First-principles data

ZrCuIn (space group P6$_{3}$mc)
functional: hybrid DFT (HSE06)
bulk modulus K: 107 GPa

ordered In$_{0.5}$Ga$_{0.5}$N (space group P-4m2), -2% (100) biaxial strain
functional: hybrid DFT (HSE06)
computed minimum direct band gap: 1.418 eV
experiment: In0.5Ga0.5N (alloy, wurtzite, P63mc): band gap 1.75 eV (film, 295 K, optical absorption)

Ti$_{5}$CN$_{4}$ (space group P-6m2)
functional: DFT (PBEsol)
ΔE$_{f}$: -1.29 eV per atom

Li2LaO6I (space group R-3), at 8 GPa
functional: HSE06+BSE
remark: doubtful
lowest direct exciton binding energy: 1.523 eV
index of refraction at 589 nm (excitons included): 1.965

Ca2Rh3Al (space group R-3m)
functional: DFT (r2SCAN)
a-axis length: 5.552 Å
c: 11.96 Å
mass density: 6.486 g/cc
average nearest-neighbor distance: 2.686 Å

YAlV2O8 (space group I-4)
functional: SevenNet-0 (machine-learned potential)
atomic volume: 11.0 Å3/atom

B$_{3}$AlNSb$_{3}$ (space group R3m)
functional: DFT (r2SCAN)
remark: without LO-TO splitting
highest Γ-point phonon frequency: 828 cm^-1

PbCdSn2Se4 (space group C2/m)
functional: DFT (PBEsol)
polycrystalline shear modulus in the Voigt-Reuss-Hill approximation: 23.53 GPa
Hill-averaged Young's modulus: 61.98 GPa
ν$_{VRH}$: 0.317
isotropic aggregate V$_{P}$: 3.545 km/s
polycrystalline transverse sound velocity: 1.836 km/s

NbMoRhAl (space group P4mm)
functional: DFT (PBEsol)
remark: doubtful: the cell is unstable against strain in DFT
C11: 247.0 GPa
C12: 212.1 GPa
C13: 163.1 GPa
C33: 315.8 GPa
C44: -107.9 GPa

ScAlCO (space group P6$_{3}$mc), uniaxial ε_[1-100] = +1.6%, ε$_{⊥}$ = 0
functional: DFT (r2SCAN)
energy difference ΔE with respect to the unstrained lattice: 3.076 meV atom⁻¹
axial stress under uniaxial loading (tensile positive): 5.497 GPa

Zr$_{2}$TiS$_{3}$H$_{3}$Cl$_{3}$ (space group Cm)
functional: HSE06+D3(BJ)
remark: without LO-TO splitting
highest Γ-point phonon frequency: 1492 cm^-1

ordered AlP$_{0.25}$As$_{0.25}$Sb$_{0.5}$ (space group Amm2)
functional: SevenNet-0 (machine-learned potential)
atomic volume: 25.6 Å3/atom